thiogallate-type CdAl2Se4, Mg at the Al position (site 1 of 2), substituted fraction x = 1/10; DFT-r2SCAN; calculated largest eigenvalue gap in the neighborhood of the Fermi level 2.595 eV; calculated HOMO-LUMO gap 0.000 eV [experiment: undoped CdAl2Se4 (I-4): band gap = 3.08 eV (13 K, optical energy gap)]